Relaxed structures from a DFT study of Sr on Si's site in HfSiO4 (I41/amd)

They can include metastable forms and reference structures, such as a clean host or a free molecule. Learned potentials proposed many of the starting structures, and made any amorphous part.

A periodic cell (Hf16O64Si15Sr, charge +2), relaxed in DD-RSH-CAM with forces of up to 0.18 eV/Å left:
96
Lattice="6.5812 -6.5812 5.9708 6.5812 6.5812 5.9708 -6.5812 -6.5812 5.9708" pbc="T T T"
O -1.215 -1.615 2.651
O 1.205 -1.539 2.689
Hf 3.633 1.606 3.606
Si -0.025 -1.608 3.732
O 3.403 -0.436 4.121
O 3.325 -2.844 4.177
O 1.709 1.537 4.464
O -0.013 -2.845 4.785
O -0.068 -0.458 4.859
Hf 0.006 -4.933 5.227
Si 3.324 -1.616 5.223
O -4.523 -4.955 5.619
O 4.482 -5.002 5.588
O 4.443 1.624 5.591
O 2.093 -4.951 5.663
O -2.082 -4.95 5.653
O 1.899 1.884 5.832
O 6.485 -3.233 5.993
O 2.096 -1.613 6.268
O 4.504 -1.537 6.325
Si -3.308 -4.972 6.663
Si 3.331 -4.962 6.715
Hf -0.01 -1.69 6.662
Si 3.329 1.656 6.739
Hf 6.568 5.04 6.694
Hf 6.544 -1.307 6.842
O 6.573 -6.132 6.887
O 0.067 -6.184 7.116
O 0.059 -3.773 7.095
O 6.563 2.957 7.146
O 6.536 0.616 7.177
O 3.326 -6.153 7.796
O -3.337 -6.131 7.799
O -3.436 -3.788 7.791
O 3.4 -3.732 7.758
O 3.293 0.435 7.764
O 3.292 2.85 7.794
Hf -3.316 -8.265 8.22
Hf 3.313 -8.204 8.209
Si 0.178 -4.974 8.158
Sr 7.132 -4.393 8.209
Hf 3.253 -1.674 8.197
Si 6.545 1.821 8.26
O 1.206 -8.232 8.628
O -1.221 -1.781 8.562
O 7.73 -1.796 8.627
O 1.199 -1.746 8.556
O 5.388 -1.688 8.621
O -1.208 -8.223 8.652
O -1.027 -4.987 9.241
O 1.315 -4.956 9.271
O 5.337 1.708 9.303
O 7.745 1.704 9.324
O 5.388 -4.944 9.534
Si -0.007 -1.797 9.61
Si 0.01 -8.191 9.68
Hf 3.396 -4.95 9.721
Hf 3.263 1.646 9.695
Si 6.548 -1.665 9.755
Hf 9.831 1.631 9.759
O 3.242 -9.441 10.134
O 3.267 -7.03 10.136
O 3.291 -2.857 10.122
O 9.924 -2.907 10.09
O 3.289 -0.45 10.103
O 9.831 -0.5 10.101
O 0.209 -9.627 10.586
O -0.017 -0.588 10.641
O -0.012 -2.94 10.722
O -0.016 -7.077 10.829
O 6.564 -2.88 10.8
O 6.572 -0.439 10.765
Hf -0.047 -11.801 11.056
Si 3.238 -8.231 11.206
Hf 0.059 -4.88 11.193
Si 3.286 -1.652 11.194
Si 9.868 -1.701 11.183
Hf 6.303 -4.983 11.334
O 4.351 -4.962 11.748
O 1.999 -4.947 11.666
O 4.439 -8.267 12.288
O 2.033 -8.175 12.299
O 8.659 -1.696 12.257
O 11.07 -1.672 12.252
O 2.081 -1.649 12.268
O 4.488 -1.647 12.285
Hf 6.584 -1.673 12.697
Si 3.142 -4.946 12.779
O 6.491 -6.203 13.123
O 6.452 -3.744 13.175
O 3.153 -6.159 13.827
O 3.196 -3.741 13.832
Hf 3.312 -8.209 14.181
Si 6.526 -4.995 14.179
O 7.774 -5.061 15.187
O 5.316 -5.041 15.233

A periodic cell (Hf16O64Si15Sr, charge +1, net moment 1 μB), relaxed in DD-RSH-CAM with forces of up to 0.13 eV/Å left:
96
Lattice="6.5812 -6.5812 5.9708 6.5812 6.5812 5.9708 -6.5812 -6.5812 5.9708" pbc="T T T"
O -1.207 -1.61 2.662
O 1.213 -1.575 2.697
Si -0.013 -1.624 3.74
O 1.405 1.4 3.774
Hf 3.451 1.608 3.777
O 3.342 -2.855 4.202
O 3.378 -0.452 4.165
O -0.007 -2.861 4.795
O -0.064 -0.495 4.88
Hf -0.004 -4.931 5.253
Si 3.321 -1.634 5.254
O -4.523 -4.956 5.629
O 4.492 -5.007 5.602
O 2.092 -4.953 5.676
O -2.1 -4.934 5.679
O 2.055 1.645 5.734
O 4.52 1.642 5.664
O 6.456 -3.179 5.887
O 2.096 -1.653 6.301
O 4.504 -1.532 6.352
Si -3.324 -4.97 6.717
Si 3.328 -4.969 6.727
Hf -0.014 -1.692 6.673
Si 3.306 1.64 6.748
Hf 6.579 5.056 6.709
Hf 6.555 -1.269 6.828
O 6.588 -6.125 6.865
O 0.019 -6.183 7.135
O 0.026 -3.775 7.119
O 6.563 0.632 7.188
O 6.587 2.976 7.168
O -3.288 -6.151 7.816
O 3.311 -6.157 7.81
O -3.482 -3.774 7.814
O 3.418 -3.736 7.77
O 3.349 0.433 7.819
O 3.311 2.846 7.818
Sr 6.807 -4.214 8.075
Hf -3.309 -8.235 8.236
Hf 3.319 -8.22 8.219
Si 0.07 -4.977 8.197
Hf 3.257 -1.661 8.216
Si 6.568 1.836 8.276
O -1.202 -8.237 8.648
O 1.215 -8.195 8.608
O -1.225 -1.778 8.575
O 1.201 -1.745 8.571
O 5.409 -1.722 8.618
O 7.742 -1.716 8.623
O -1.14 -4.961 9.268
O 1.242 -4.962 9.289
O 5.362 1.713 9.324
O 7.767 1.704 9.338
O 5.329 -4.973 9.556
Si -0.008 -1.791 9.617
Si 0.024 -8.174 9.659
Hf 3.285 1.645 9.711
Hf 3.379 -4.961 9.768
Si 6.569 -1.645 9.757
Hf 9.846 1.638 9.751
O 3.248 -9.441 10.139
O 3.276 -2.857 10.129
O 9.892 -2.883 10.12
O 3.309 -0.456 10.123
O 9.852 -0.482 10.113
O 3.258 -7.037 10.15
O 0.29 -9.603 10.525
O -0.025 -0.578 10.639
O 0.001 -2.919 10.742
O -0.025 -7.073 10.821
O 6.603 -2.873 10.778
O 6.564 -0.43 10.776
Hf -0.013 -11.797 11.027
Si 3.236 -8.239 11.215
Hf 0.041 -4.863 11.188
Si 3.294 -1.658 11.208
Si 9.871 -1.677 11.201
Hf 6.45 -5.009 11.268
O 2.032 -4.944 11.67
O 4.425 -4.952 11.764
O 4.434 -8.279 12.298
O 2.023 -8.176 12.296
O 4.501 -1.672 12.286
O 8.664 -1.672 12.269
O 11.078 -1.658 12.264
O 2.088 -1.64 12.277
Hf 6.59 -1.682 12.691
Si 3.201 -4.942 12.775
O 6.512 -6.213 13.116
O 6.555 -3.754 13.139
O 3.186 -6.162 13.827
O 3.218 -3.733 13.837
Hf 3.302 -8.235 14.188
Si 6.564 -4.996 14.155
O 7.799 -5.09 15.183
O 5.347 -5.007 15.215

A periodic cell (Hf16O64Si15Sr), relaxed in DD-RSH-CAM with forces of up to 0.12 eV/Å left:
96
Lattice="6.5812 -6.5812 5.9708 6.5812 6.5812 5.9708 -6.5812 -6.5812 5.9708" pbc="T T T"
O 1.217 -1.636 2.64
O -1.209 -1.488 2.676
Si 0.025 -1.61 3.715
Hf 3.173 1.647 3.744
O 3.306 -2.853 4.144
O 3.292 -0.439 4.145
O -0.002 -2.845 4.762
O 0.064 -0.439 4.838
Hf -0.016 -4.941 5.173
Si 3.301 -1.645 5.209
O -4.438 -4.945 5.575
O -2.08 -4.943 5.649
O 2.058 -4.943 5.634
O 4.486 -4.933 5.63
O 4.554 1.646 5.665
O 2.218 1.628 5.793
O 2.104 -1.662 6.292
O 4.497 -1.634 6.289
Hf 6.608 -1.706 6.604
Hf 6.605 4.999 6.611
Si -3.312 -4.935 6.712
Si 3.27 -4.939 6.659
Hf -0.001 -1.659 6.675
O 6.662 -6.24 6.847
O 6.682 -3.629 6.836
Si 3.437 1.639 6.801
O -0.067 -6.136 7.073
O -0.066 -3.738 7.072
O 6.598 0.439 7.126
O 6.602 2.844 7.127
O -3.347 -6.141 7.774
O 3.347 -6.107 7.79
O 3.335 -3.771 7.79
O -3.335 -3.72 7.763
O 3.405 0.427 7.842
O 3.395 2.851 7.841
Si -0.192 -4.936 8.133
Hf 3.3 -8.256 8.19
Hf -3.31 -8.193 8.191
Hf 3.306 -1.629 8.193
Si 6.612 1.641 8.196
Sr 5.847 -4.906 8.382
O 1.212 -8.119 8.549
O -1.21 -1.714 8.547
O -1.212 -8.167 8.555
O 5.38 -1.813 8.631
O 1.216 -1.743 8.56
O 7.804 -1.656 8.619
O -1.334 -4.937 9.234
O 1.015 -4.938 9.218
O 5.41 1.64 9.286
O 7.814 1.632 9.274
Si 0.002 -8.163 9.617
Hf 2.909 -4.949 9.588
O 7.779 -4.929 9.574
Si -0.003 -1.712 9.619
Si 6.602 -1.688 9.683
Hf 3.322 1.635 9.741
Hf 9.9 1.65 9.694
O 3.31 -9.412 10.097
O 3.167 -7.009 10.06
O 3.228 -2.908 10.087
O 9.875 -2.851 10.112
O 3.316 -0.491 10.094
O 9.896 -0.436 10.097
O 0.022 -9.393 10.61
O 4.806 -5.06 10.578
O -0.002 -0.485 10.617
O -0.003 -6.976 10.716
O 0 -2.902 10.715
O 6.574 -0.46 10.735
O 6.594 -2.873 10.796
Hf 0.07 -11.522 11.207
Si 3.281 -8.197 11.153
Hf -0.072 -4.938 11.217
Si 3.294 -1.696 11.164
Si 9.884 -1.641 11.172
Hf 6.857 -4.931 11.375
O 2.138 -4.957 11.563
O 4.651 -4.611 11.898
O 2.105 -8.187 12.243
O 4.501 -8.162 12.204
O 2.101 -1.697 12.236
O 4.496 -1.681 12.233
O 8.681 -1.625 12.247
O 11.074 -1.659 12.259
Si 3.222 -4.906 12.737
Hf 6.577 -1.636 12.652
O 6.642 -6.148 13.16
O 6.737 -3.703 13.187
O 3.293 -6.14 13.735
O 3.231 -3.717 13.787
Hf 3.276 -8.247 14.15
Si 6.632 -4.932 14.231
O 5.379 -4.919 15.228
O 7.851 -4.965 15.263

A periodic cell (Hf16O64Si15Sr, charge -1, net moment 1 μB), relaxed in DD-RSH-CAM:
96
Lattice="6.5812 -6.5812 5.9708 6.5812 6.5812 5.9708 -6.5812 -6.5812 5.9708" pbc="T T T"
O 1.2 -1.618 2.643
O -1.222 -1.535 2.683
Si 0.009 -1.617 3.723
Hf 3.131 1.644 3.756
O 3.3 -2.848 4.148
O 3.285 -0.441 4.155
O -0.005 -2.86 4.764
O 0.065 -0.478 4.869
Hf -0.02 -4.938 5.19
Si 3.3 -1.647 5.216
O -4.424 -5.01 5.554
O 2.067 -4.942 5.643
O -2.076 -4.939 5.654
O 4.502 -4.892 5.661
O 4.531 1.647 5.674
O 2.161 1.638 5.77
O 2.11 -1.681 6.304
O 4.502 -1.641 6.289
Hf 6.621 -1.657 6.564
Hf 6.593 5.025 6.63
Si -3.314 -4.943 6.711
Si 3.272 -4.943 6.684
O 6.897 -3.561 6.72
Hf 0.004 -1.661 6.686
O 6.629 -6.218 6.83
Si 3.377 1.64 6.781
O -0.055 -6.134 7.081
O -0.053 -3.74 7.086
O 6.592 0.451 7.13
O 6.592 2.855 7.133
O -3.348 -6.142 7.781
O 3.33 -6.124 7.789
O 3.339 -3.769 7.807
O -3.355 -3.717 7.75
O 3.372 0.423 7.829
O 3.359 2.849 7.837
Hf -3.325 -8.203 8.195
Hf 3.292 -8.244 8.198
Si -0.156 -4.939 8.159
Sr 5.909 -4.684 8.242
Hf 3.299 -1.645 8.198
Si 6.601 1.654 8.201
O -1.231 -8.13 8.537
O 1.2 -8.123 8.546
O 1.219 -1.752 8.572
O 5.396 -1.84 8.605
O -1.212 -1.708 8.558
O 7.808 -1.64 8.633
O -1.322 -4.929 9.244
O 1.051 -4.936 9.232
O 5.392 1.643 9.282
O 7.785 1.639 9.301
Si -0.021 -8.143 9.596
O 7.757 -4.947 9.554
Si -0.003 -1.709 9.625
Hf 3.003 -4.964 9.676
Si 6.598 -1.679 9.682
Hf 3.32 1.63 9.726
Hf 9.879 1.651 9.708
O 3.297 -9.43 10.119
O 3.165 -7.035 10.075
O 3.22 -2.894 10.104
O 9.869 -2.847 10.111
O 3.336 -0.491 10.087
O 9.907 -0.432 10.133
O 4.952 -5.094 10.166
O -0.052 -9.382 10.563
O 0.011 -0.474 10.61
O -0.006 -6.966 10.71
O -0.011 -2.887 10.728
O 6.547 -0.45 10.731
O 6.591 -2.854 10.796
Hf 0.082 -11.515 11.16
Si 3.289 -8.207 11.169
Hf -0.072 -4.915 11.21
Si 3.285 -1.687 11.17
Si 9.88 -1.649 11.184
Hf 6.709 -4.959 11.335
O 2.129 -4.951 11.602
O 4.676 -4.842 12.086
O 4.504 -8.181 12.224
O 2.089 -1.667 12.239
O 4.484 -1.693 12.24
O 8.672 -1.629 12.249
O 2.113 -8.138 12.25
O 11.07 -1.672 12.268
Hf 6.57 -1.644 12.644
Si 3.242 -4.925 12.776
O 6.692 -6.172 13.177
O 6.708 -3.699 13.174
O 3.202 -6.143 13.818
O 3.159 -3.714 13.823
Hf 3.271 -8.239 14.165
Si 6.616 -4.933 14.207
O 5.365 -4.936 15.216
O 7.834 -4.94 15.255

A periodic cell (Hf16O64Si15Sr, charge -2), relaxed in DD-RSH-CAM with forces of up to 0.23 eV/Å left:
96
Lattice="6.5812 -6.5812 5.9708 6.5812 6.5812 5.9708 -6.5812 -6.5812 5.9708" pbc="T T T"
O 1.201 -1.618 2.65
O -1.218 -1.543 2.666
Si 0.002 -1.62 3.718
Hf 3.098 1.644 3.751
O 3.283 -0.444 4.146
O 3.309 -2.848 4.163
O -0.014 -2.861 4.761
O 0.04 -0.478 4.858
Hf -0.03 -4.938 5.198
Si 3.302 -1.641 5.217
O -4.424 -4.995 5.541
O 2.065 -4.94 5.643
O -2.077 -4.939 5.653
O 4.508 -4.903 5.66
O 2.15 1.636 5.738
O 4.544 1.646 5.683
O 2.109 -1.681 6.298
O 4.502 -1.624 6.287
Hf 6.618 -1.67 6.57
Hf 6.598 5.008 6.614
Si -3.318 -4.942 6.706
Si 3.274 -4.942 6.682
O 6.893 -3.564 6.71
Hf 0.008 -1.653 6.682
O 6.688 -6.243 6.792
Si 3.356 1.64 6.76
O -0.047 -6.131 7.087
O -0.045 -3.742 7.091
O 6.613 0.451 7.127
O 6.612 2.849 7.129
O -3.362 -3.714 7.741
O -3.359 -6.149 7.765
O 3.337 -6.134 7.767
O 3.344 -3.759 7.784
O 3.353 0.425 7.819
O 3.343 2.849 7.824
Hf -3.329 -8.215 8.196
Hf 3.292 -8.236 8.197
Si -0.139 -4.938 8.177
Sr 5.919 -4.765 8.199
Hf 3.3 -1.652 8.2
Si 6.605 1.651 8.2
O -1.23 -8.133 8.534
O 1.204 -8.101 8.551
O 1.218 -1.77 8.567
O 5.392 -1.816 8.603
O -1.215 -1.716 8.551
O 7.804 -1.648 8.636
O -1.323 -4.931 9.245
O 1.057 -4.936 9.259
O 5.381 1.643 9.266
O 7.764 1.638 9.325
O 7.743 -4.942 9.529
Si -0.02 -8.137 9.592
Si -0.004 -1.72 9.613
Hf 3.087 -4.961 9.687
Si 6.591 -1.678 9.683
Hf 3.304 1.633 9.707
Hf 9.864 1.649 9.72
O 3.301 -9.437 10.117
O 3.182 -7.054 10.062
O 4.938 -5.022 10.12
O 3.211 -2.856 10.082
O 9.866 -2.847 10.106
O 3.334 -0.471 10.091
O 9.911 -0.435 10.146
O -0.051 -9.379 10.55
O 0.001 -0.482 10.586
O -0.009 -6.968 10.715
O -0.012 -2.89 10.728
O 6.545 -0.444 10.729
O 6.59 -2.84 10.805
Hf 0.082 -11.514 11.13
Si 3.292 -8.21 11.167
Hf -0.047 -4.923 11.21
Si 3.287 -1.677 11.166
Si 9.883 -1.655 11.185
Hf 6.603 -4.954 11.323
O 2.251 -4.946 11.61
O 4.501 -8.179 12.228
O 2.113 -8.14 12.244
O 2.092 -1.675 12.235
O 4.484 -1.699 12.239
O 11.075 -1.687 12.263
O 8.678 -1.623 12.251
O 4.834 -4.889 12.434
Hf 6.579 -1.649 12.644
Si 3.336 -4.927 12.824
O 6.781 -6.202 13.186
O 6.806 -3.667 13.186
O 3.143 -6.149 13.866
O 3.104 -3.713 13.865
Hf 3.264 -8.23 14.166
Si 6.58 -4.931 14.163
O 5.363 -4.934 15.223
O 7.807 -4.94 15.245

A periodic cell (Hf16O64Si15Sr, charge -1, net moment 1 μB), relaxed in DD-RSH-CAM:
96
Lattice="6.5812 -6.5812 5.9708 6.5812 6.5812 5.9708 -6.5812 -6.5812 5.9708" pbc="T T T"
O -1.227 -1.594 2.691
O 1.196 -1.596 2.658
Si -0.002 -1.632 3.729
Hf 3.196 1.624 3.811
O 3.325 -2.848 4.167
O 3.308 -0.453 4.173
O -0.003 -2.87 4.785
O 0.065 -0.522 4.886
Si 3.326 -1.652 5.239
Hf -0.003 -4.926 5.25
O -4.462 -5.022 5.57
O 4.495 -4.952 5.618
O -2.08 -4.943 5.677
O 2.09 -4.912 5.679
O 4.526 1.644 5.683
O 2.113 1.631 5.8
O 6.773 -3.316 6.239
O 2.131 -1.7 6.324
O 4.534 -1.591 6.306
Si -3.325 -4.957 6.717
Si 3.317 -4.964 6.729
Hf 0.01 -1.685 6.685
Hf 6.603 -1.369 6.732
Hf 6.574 5.086 6.684
Si 3.347 1.639 6.787
O 6.581 -6.12 6.856
O 0.008 -6.151 7.112
O -0.004 -3.757 7.128
O 6.577 0.582 7.178
O 6.567 2.957 7.166
O 3.275 -6.175 7.777
O -3.325 -6.145 7.799
O 3.477 -3.762 7.807
O -3.409 -3.723 7.754
O 3.385 0.416 7.839
O 3.35 2.847 7.854
Hf -3.325 -8.201 8.214
Hf 3.294 -8.218 8.219
Si -0.014 -4.965 8.21
Sr 6.328 -4.27 8.167
Hf 3.283 -1.666 8.212
Si 6.577 1.79 8.251
O 1.197 -8.171 8.574
O -1.231 -8.093 8.551
O -1.21 -1.723 8.575
O 1.216 -1.74 8.582
O 5.408 -1.704 8.603
O 7.763 -1.697 8.621
O -1.216 -4.956 9.278
O 1.188 -4.954 9.282
O 5.379 1.687 9.325
O 7.774 1.691 9.329
Si -0.03 -8.188 9.607
O 7.857 -4.996 9.58
Si -0.001 -1.741 9.631
O 5.2 -5.258 9.688
Si 6.582 -1.636 9.725
Hf 3.301 1.631 9.726
Hf 9.864 1.647 9.737
Hf 3.297 -4.986 9.846
O 3.198 -7.061 10.128
O 3.279 -2.867 10.122
O 9.891 -2.853 10.114
O 3.319 -0.476 10.104
O 9.847 -0.455 10.134
O 3.237 -9.452 10.163
O -0.184 -9.614 10.306
O 0.006 -0.523 10.639
O -0.011 -2.894 10.739
O 6.531 -2.866 10.749
O 0.012 -7.074 10.778
O 6.581 -0.432 10.768
Hf 0.014 -11.653 11.047
Si 3.267 -8.233 11.214
Hf 6.572 -5.029 11.221
Hf -0.027 -4.872 11.173
Si 3.284 -1.665 11.193
Si 9.867 -1.663 11.199
O 2.023 -4.939 11.672
O 4.439 -4.903 11.818
O 4.49 -8.241 12.263
O 2.097 -8.098 12.308
O 4.485 -1.664 12.26
O 8.651 -1.691 12.253
O 11.066 -1.651 12.271
O 2.079 -1.649 12.256
Hf 6.567 -1.664 12.673
Si 3.201 -4.926 12.786
O 6.588 -6.2 13.1
O 6.565 -3.731 13.135
O 3.179 -6.145 13.839
O 3.191 -3.714 13.842
Si 6.569 -4.98 14.145
Hf 3.302 -8.237 14.183
O 5.336 -5.082 15.176
O 7.807 -5.033 15.18

A periodic cell (Hf16O64Si15Sr, charge -1, net moment 1 μB), relaxed in HSE06:
96
Lattice="6.5812 -6.5812 5.9708 6.5812 6.5812 5.9708 -6.5812 -6.5812 5.9708" pbc="T T T"
O 1.215 -1.612 2.646
O -1.221 -1.524 2.695
Si 0.021 -1.61 3.732
Hf 3.129 1.653 3.757
O 3.31 -2.847 4.157
O 3.294 -0.427 4.163
O 0.007 -2.863 4.772
O 0.098 -0.469 4.883
Hf -0.01 -4.933 5.198
Si 3.312 -1.64 5.226
O -4.417 -5.018 5.557
O 2.069 -4.94 5.646
O -2.059 -4.933 5.663
O 4.525 -4.877 5.675
O 4.543 1.657 5.673
O 2.159 1.639 5.769
O 2.116 -1.676 6.319
O 4.521 -1.64 6.301
Hf 6.635 -1.653 6.584
Hf 6.601 5.039 6.649
Si -3.306 -4.936 6.72
Si 3.278 -4.938 6.69
Hf 0.018 -1.655 6.696
O 6.951 -3.556 6.75
Si 3.384 1.646 6.783
O 6.645 -6.201 6.867
O -0.046 -6.137 7.09
O -0.04 -3.728 7.094
O 6.6 0.451 7.136
O 6.603 2.872 7.141
O -3.344 -6.139 7.794
O 3.342 -6.125 7.797
O 3.337 -3.758 7.816
O -3.345 -3.7 7.756
O 3.384 0.42 7.832
O 3.364 2.861 7.843
Hf -3.315 -8.194 8.205
Hf 3.299 -8.239 8.207
Si -0.153 -4.933 8.169
Sr 5.882 -4.647 8.249
Hf 3.311 -1.64 8.207
Si 6.612 1.661 8.207
O -1.23 -8.132 8.552
O 1.214 -8.12 8.556
O 5.406 -1.843 8.604
O -1.207 -1.702 8.568
O 1.238 -1.737 8.588
O 7.828 -1.62 8.64
O 1.062 -4.932 9.244
O -1.325 -4.921 9.256
O 7.803 1.635 9.31
O 5.396 1.65 9.291
O 7.752 -4.936 9.54
Si -0.011 -8.144 9.612
Si 0.006 -1.696 9.64
Hf 3.017 -4.962 9.679
Si 6.611 -1.672 9.69
Hf 3.332 1.632 9.732
Hf 9.892 1.66 9.716
O 3.305 -9.437 10.129
O 3.151 -7.031 10.076
O 3.245 -2.899 10.112
O 9.875 -2.845 10.115
O 3.356 -0.482 10.091
O 9.925 -0.415 10.136
O 4.958 -5.155 10.179
O -0.038 -9.392 10.583
O 0.009 -0.451 10.629
O 0.002 -6.958 10.725
O 0.002 -2.881 10.744
O 6.551 -0.439 10.741
O 6.595 -2.859 10.801
Hf 0.096 -11.507 11.177
Si 3.298 -8.202 11.176
Hf -0.061 -4.909 11.216
Si 3.299 -1.683 11.18
Si 9.892 -1.64 11.19
Hf 6.712 -4.953 11.332
O 2.131 -4.951 11.604
O 4.689 -4.731 12.087
O 4.527 -8.167 12.226
O 2.092 -1.661 12.246
O 2.123 -8.121 12.267
O 4.5 -1.681 12.258
O 11.086 -1.667 12.28
O 8.674 -1.617 12.256
Hf 6.58 -1.639 12.656
Si 3.252 -4.904 12.778
O 6.68 -6.171 13.18
O 6.737 -3.682 13.183
O 3.238 -6.137 13.814
O 3.148 -3.698 13.838
Hf 3.287 -8.227 14.17
Si 6.626 -4.924 14.215
O 5.367 -4.917 15.224
O 7.853 -4.945 15.262

A periodic cell (Hf16O64Si15Sr, charge -1, net moment 1 μB), relaxed in DD-RSH-CAM:
96
Lattice="6.5812 -6.5812 5.9708 6.5812 6.5812 5.9708 -6.5812 -6.5812 5.9708" pbc="T T T"
O 1.209 -1.611 2.65
O -1.213 -1.527 2.694
Si 0.021 -1.611 3.732
Hf 3.14 1.652 3.765
O 3.309 -2.84 4.16
O 3.294 -0.434 4.163
O 0.007 -2.856 4.772
O 0.086 -0.474 4.879
Hf -0.009 -4.933 5.199
Si 3.31 -1.639 5.227
O -4.414 -5.001 5.563
O -2.065 -4.933 5.664
O 2.077 -4.936 5.652
O 4.511 -4.886 5.67
O 4.54 1.656 5.681
O 2.169 1.639 5.78
O 2.121 -1.673 6.316
O 4.512 -1.633 6.298
Hf 6.631 -1.651 6.574
Hf 6.602 5.03 6.638
Si -3.304 -4.934 6.72
Si 3.281 -4.937 6.695
O 6.903 -3.555 6.731
Hf 0.015 -1.655 6.694
O 6.642 -6.212 6.84
Si 3.387 1.647 6.789
O -0.046 -6.128 7.091
O -0.041 -3.734 7.095
O 6.599 0.458 7.138
O 6.602 2.861 7.142
O -3.34 -6.132 7.791
O 3.342 -6.117 7.799
O 3.35 -3.763 7.817
O -3.342 -3.709 7.758
O 3.385 0.43 7.838
O 3.368 2.855 7.845
Hf -3.316 -8.192 8.205
Hf 3.301 -8.237 8.207
Si -0.145 -4.932 8.169
Hf 3.311 -1.638 8.207
Si 6.611 1.659 8.209
Sr 5.915 -4.682 8.253
O -1.222 -8.127 8.548
O 1.209 -8.115 8.552
O 5.407 -1.832 8.612
O -1.202 -1.705 8.566
O 1.229 -1.74 8.581
O 7.82 -1.629 8.642
O 1.063 -4.931 9.242
O -1.312 -4.922 9.253
O 5.402 1.649 9.291
O 7.796 1.637 9.308
Si -0.01 -8.137 9.604
O 7.765 -4.935 9.563
Si 0.006 -1.702 9.633
Hf 3.014 -4.958 9.687
Si 6.609 -1.672 9.691
Hf 3.33 1.636 9.735
Hf 9.891 1.659 9.717
O 3.305 -9.426 10.127
O 3.162 -7.033 10.082
O 3.237 -2.889 10.114
O 9.878 -2.84 10.12
O 3.346 -0.485 10.095
O 9.917 -0.424 10.138
O 4.961 -5.128 10.181
O -0.033 -9.375 10.572
O 0.014 -0.468 10.619
O 0.003 -6.959 10.718
O 0.001 -2.88 10.737
O 6.557 -0.444 10.74
O 6.597 -2.849 10.802
Hf 0.093 -11.508 11.169
Si 3.297 -8.203 11.176
Hf -0.063 -4.909 11.218
Si 3.297 -1.68 11.18
Si 9.89 -1.641 11.191
Hf 6.717 -4.95 11.343
O 2.138 -4.948 11.612
O 4.679 -4.752 12.084
O 4.516 -8.173 12.227
O 2.099 -1.663 12.246
O 2.124 -8.134 12.262
O 4.493 -1.68 12.253
O 11.08 -1.664 12.276
O 8.682 -1.62 12.256
Hf 6.579 -1.637 12.654
Si 3.252 -4.906 12.784
O 6.679 -6.162 13.182
O 6.728 -3.691 13.185
O 3.235 -6.132 13.816
O 3.157 -3.705 13.84
Hf 3.283 -8.23 14.171
Si 6.626 -4.924 14.217
O 5.376 -4.92 15.226
O 7.845 -4.943 15.262
